DFT results

PBE+D3 predicts that Ba2TbNbO6 (#87) has a V/N of 15.2 Å³ per atom. Experiment gives it a volume of 15.19 Å³/atom (diffraction).
PBE0 predicts that V2GeC MAX phase has a V/N of 11.4 Å³ per atom.
r2SCAN+D3 predicts that Li2MoO3(TeO3) (P21/c) has a V/N of 11.9 Å³ per atom. Measurements on it find a volume of 12.17 Å³/atom (293 K, diffraction).
GGA-PBEsol gives Cs2Hg6S7 (#102) a V/N of 27.0 Å³ per atom. In experiments on it, the volume is 27.62 Å³/atom (215 K, diffraction).
LAK gives HfPtSn (F-43m) a V/N of 21.9 Å³ per atom. In experiments on HfPtSn (F-43m), the volume is 20.94 Å³/atom (diffraction).
GGA-PBEsol gives Cs2CrO4 (#62) a V/N of 20.7 Å³ per atom. Experimentally, Cs2CrO4 (Pnma) has a volume of 20.71 Å³/atom (diffraction).
vdW-DF-cx predicts that calcite-type FeBO3 (R-3c) has a V/N of 8.9 Å³ per atom. Measurements on FeBO3 (R-3c) find a volume of 8.95 Å³/atom (diffraction).
PBE0 gives w-InN a V/N of 15.4 Å³ per atom. Experimentally, it has a volume of 15.39 Å³/atom (diffraction).
optB88-vdW predicts that ZnAs2 (P21/c) has a V/N of 24.0 Å³ per atom. Measurements on it find a volume of 23.29 Å³/atom (diffraction).
LAK predicts that chalcopyrite AgAlTe2 has a V/N of 32.5 Å³ per atom. Measurements on it find a volume of 29.31 Å³/atom (diffraction).
RPBE gives beta-KBH4 a V/N of 14.0 Å³ per atom. In the lab, it shows a volume of 12.01 Å³/atom (diffraction).
AM05 gives rock-salt CdO a V/N of 12.9 Å³ per atom. Experiment gives it a volume of 12.94 Å³/atom (diffraction).